Computed values

PBEsol predicts that HfZrWMo3 (R3m) (+3% biaxial strain in the (0001) plane, other dimensions held) has a mean nearest-neighbor separation of 2.846 Å, a distance from hafnium to the closest atom in its first coordination shell of 3.150 Å and a longest Hf–neighbour distance in the first coordination sphere of 3.338 Å.
GFN1-xTB (tight binding) gives an isolated sheet of W2Mo2S7Se a me* of 0.50 m_e.
LDA gives rocksalt rubidium fluoride (Fm-3m) a me* of 0.45 m_e.
PBE predicts that Mg6CdZnO8 (C2/m) (+2.25% strain along [100], no Poisson relaxation) has a mean nearest-neighbor separation of 2.147 Å, a distance from zinc to the closest atom in its first coordination shell of 2.210 Å and a longest Zn–neighbour distance in the first coordination sphere of 2.309 Å.
PBE+D3(BJ) gives NaZn2Ge2 (I4/mmm) (-1% axial strain in the [001] direction) a D(E) averaged from about 0.2 eV below to about 0.2 eV above EF of 0.195 states/eV per atom, an elastic strain energy of 0.760 meV/atom and a uniaxial stress (tension positive) of -1.148 GPa.
HSE06@PBE predicts that Mg2CdZnS4 (Pm) ((010) biaxial strain, ε∥ = +2.25%, ε⊥ = 0) has a theoretical direct gap Eg,dir of 2.926 eV.
r2SCAN predicts that Au3CuNi2Sn2 (Amm2) has a D(E) averaged from about 0.2 eV below to about 0.2 eV above EF of 0.451 states/eV per atom.
MACE-MPA-0+D3(BJ) (machine-learned potential) predicts that CdZnS2 (P63mc) ((10-10) biaxial strain, ε = +2%) has a volume of 23 Å^3/atom.
PBEsol predicts that MnP-type PdSi (Pnma) (+0.8% biaxial strain in the (010) plane) has a D(E) averaged from about 0.2 eV below to about 0.2 eV above EF of 0.252 states/eV per atom, an elastic strain energy of 0.984 meV/atom and a mean biaxial stress (tension positive) of 1.166 GPa.
PBEsol predicts that wurtzite aluminum nitride (P63mc) ((10-10) biaxial strain, ε = -1.6%) has a cell parameter along the c axis of 4.904 Å, a ρ_calc of 3.325 g cm⁻³, a mean nearest-neighbor separation of 1.877 Å, a distance from nitrogen to the closest atom in its first coordination shell of 1.877 Å, a longest N–neighbour distance in the first coordination sphere of 1.888 Å and a strain component in the direction normal to (10-10) of 1.065 %. Experiment gives unstrained AlN (hcp, P63mc) a = 3.11, c = 4.975 Å. Experiment gives unstrained AlN (hexagonal, P63mc) a density of 3.25 g/cm³ (293 K).
PBE+U predicts that Ni3Ga4B3O15 (P1) has a lattice parameter a of 7.195 Å, a b lattice parameter of 7.227 Å and a cell parameter along the c axis of 7.245 Å.
PET-OMat-S (machine-learned potential) predicts that LaVO2S (P4/mmm) (at 4 GPa) has a volume of 15 Å^3/atom.
AM05 gives InAlO3 (R3m) (-2% biaxial strain in the (11-20) plane) a theoretical band gap of 2.1 eV.
WC predicts that LiAgSnSb2 (P-4m2) has a theoretical band gap of 0.0 eV.
PBE gives cubic BaSnO3 (Pm-3m) (started as Pmmm) (remark: doubtful) a polycrystalline shear modulus in the Voigt-Reuss-Hill approximation of 86.28 GPa, an E_Hill of 208.5 GPa, a c11 of 226.0 GPa, a c12 of 65.69 GPa, a c44 of 90.63 GPa and a Poisson's ratio (Voigt–Reuss–Hill average) of 0.208. Experimentally, it has a shear modulus of 99.9 GPa (cubic, ceramic), a Young's modulus of 244 GPa (cubic, ceramic) and a Poisson's ratio of 0.22 (ceramic, 298 K, 95% dense, derived from measured E and G).
PBE predicts that ThMn12-type Be12Ti ((100) biaxial strain, ε = +1.5%) has a D(E) averaged from about 0.4 eV below to about 0.4 eV above EF of 0.226 states/eV per atom and a mean biaxial stress (tension positive) of 4.918 GPa.
PBEsol+D3(BJ) gives InSbO2S2 (Cmmm) (remark: doubtful) a D(E) averaged from about 0.2 eV below to about 0.2 eV above EF of 0.056 states/eV per atom.
rev-vdW-DF2 gives anatase-type zirconium dioxide a theoretical direct gap Eg,dir of 4.125 eV. In experiments on ZrO2 (monoclinic, P21/c), the smallest direct gap is 5.3 eV (electron energy loss spectroscopy).
MACE-MPA-0 (machine-learned potential) gives PtCo2Ni (P4/mmm) a polycrystalline shear modulus in the Voigt-Reuss-Hill approximation of 115.5 GPa, an E_Hill of 294.0 GPa, a c11 of 326.3 GPa, a c12 of 161.1 GPa, a c13 of 159.0 GPa and a c33 of 328.2 GPa.
PET-OMat-S (machine-learned potential) gives PbSnS2 (R-3m) a ΔHf of -0.5 eV/atom.
PBE+D3(BJ) gives Mo4SSe6Te (Pm) (+4.5% axial strain in the [010] direction) a longest S–neighbour distance in the first coordination sphere of 2.437 Å and a mean transverse normal strain of -0.897 %.
HSE06 predicts that a sheet of Sb (remark: doubtful: the k-points may have missed a band edge, or a crossing of bands) has an ionization energy of 4.1 eV.
PBE+U predicts that NaMn2F6 (P321) has a ΔHf of -2.9 eV/atom.
r2SCAN predicts that GeHfO4 (Cmmm) has a theoretical band gap of 2.2 eV.